Benchmark for ThRhAl (P-62m)

Lattice constant a. Experiment gives 7.183 Å and 7.183 Å (Fe2P type). Calculations give 7.163 Å with r2SCAN meta-GGA.

Lattice constant c. Experiment gives 4.12 Å. Calculations give 4.158 Å with r2SCAN meta-GGA.